Computed values

## TaBiBa2O6 (R-3), Al_{Ta}, 1 in 4
HSE06 results
calculated maximum bandgap in the neighbourhood of the Fermi energy: 1.640 eV
calculated ε(lowest unoccupied) − ε(highest occupied): 1.021 eV
measured: TaBiBa2O6 (R-3): band gap = 3.2 eV (film, 40 nm, optical absorption)